Calculated properties

GW (G0W0 from PBE) run on hexagonal MoSeTe (P-6m2, no. 187), ε_biax = -3% in the (0001) plane finished: computed bandgap energy = 1.0 eV
SevenNet-0 (machine-learned potential) run on rhombohedral CuSbF4 (R-3m, no. 166) finished: ΔE_f = -1.7 eV/atom
WC run on monoclinic Ge2SiC (Cm, no. 8) (remark: doubtful: the k-mesh, or the interpolation on it, may be too coarse) finished: DOS near E_F (about ±0.2 eV) = 0.337 states/eV per atom
r2SCAN run on orthorhombic Mg7PbSe6Te2 (Amm2, no. 38) (remark: doubtful: it includes the strain energy of another functional's geometry) finished: ΔE_f = -1.2 eV/atom
PBEsol run on orthorhombic In6Ga2Te7S (Amm2, no. 38), +1% uniaxial deformation along [100] finished: elastic strain energy = 0.542 meV atom⁻¹, longitudinal stress in uniaxial tension (+) or compression (−) = 0.586 GPa
r2SCAN run on monoclinic Mn2Co3NiO6 (C2/m, no. 12) finished: magnetic moment per atom = 0.2 μB/atom
PBE+D3(BJ) run on zinc-blende AlAs (F-43m) finished: average electronic part of the relative permittivity = 9.379, mean long-wavelength refractive index = 3.062, Δn (n_e − n_o) = 0.000; vs measured: electronic permittivity = 8.16 (zincblende), refractive index = 2.97 (300 K)
PET-OMat-S (machine-learned potential) run on rhombohedral BeCd3Hg3S7 (R3m, no. 160) finished: G_VRH = 8.58 GPa, isotropic Young's modulus in the Voigt–Reuss–Hill (VRH) scheme = 24.43 GPa, C11 = 59.40 GPa, C12 = 53.10 GPa, C13 = 39.56 GPa, C33 = 101.5 GPa
PBEsol run on monoclinic Ga3Al3N5P (Cm, no. 8) finished: lattice parameter a = 12.13 Å, b-axis length = 3.255 Å, unit-cell parameter c = 7.721 Å, crystal density = 4.416 g/cm³, mean distance to the closest neighbouring atom = 1.944 Å, lattice parameter β (conventional cell) = 105.3 degrees
PBE run on alpha-CuInSe2, at 0.5 gigapascals finished: mean atomic volume = 25 Å3/atom; vs measured: CuInSe2 (I-42d) at ambient pressure: volume = 24.30 Å³/atom (293 K, diffraction)
MACE-MPA-0 (machine-learned potential) run on NaCl-type ScSb finished: mean atomic volume = 26 Å3/atom; vs measured: volume = 25.05 Å³/atom (diffraction)
PBEsol run on cubic Er3AlN (Pm-3m, no. 221) finished: magnetic moment per atom = 1.6 μB/atom